Calculated properties

AuInP2 in P-4m2, tetragonal by DFT-PBE => electronic DOS in a window of about ±0.2 eV centered on the Fermi energy 0.230 states/eV per atom, average Fermi velocity 6.100 10⁵ m/s
ordered Si0.5Sn0.25Ge0.25O2 in Cmm2, orthorhombic by DFT (LDA) => mh* (harmonic average over directions) 1.352 m_e
FePdPt2 in P4/mmm by DFT (LDA) (remark: not the ground state) => electronic DOS in a window of about ±0.2 eV centered on the Fermi energy 1.229 states/eV per atom, average Fermi velocity 2.662 10⁵ m/s, degree of spin polarisation around EF -44.40 %, maximum local spin moment 3.039 μB
Mg3Sn in Pm-3m by DFT-PBEsol => crystal density 3.624 g/cm³, average nearest-neighbor distance 3.143 angstrom, lattice parameter along the a axis 4.445 angstrom, mean distance between the magnesium site and the 12 closest atoms 3.143 angstrom; vs measured: Mg3Sn (Pm-3m): a = 4.53 Å (nanostructure, aberration-corrected STEM)
K2NiF4-type HfSr2O4, under 4 GPa pressure by DFT (LDA) => G_VRH 86.88 GPa, isotropic Young's modulus in the Voigt–Reuss–Hill (VRH) scheme 221.6 GPa, elastic constant C11 353.6 GPa, elastic constant C12 58.39 GPa, elastic constant C13 88.62 GPa
In5P3As2 in R3m by GFN1-xTB (tight binding) (remark: without LO-TO splitting) => top zone-centre optical mode 345 cm^-1
Ga3In2BSb6 in Pmm2, orthorhombic by PET-OMat-S (machine-learned potential) => formation enthalpy 0.03 eV per atom
Pb2RuNbO6 in P4/mmm, +2% biaxial strain in the (001) plane by DFT-PBE => ε⊥ (normal to the (001) plane) -1.159 %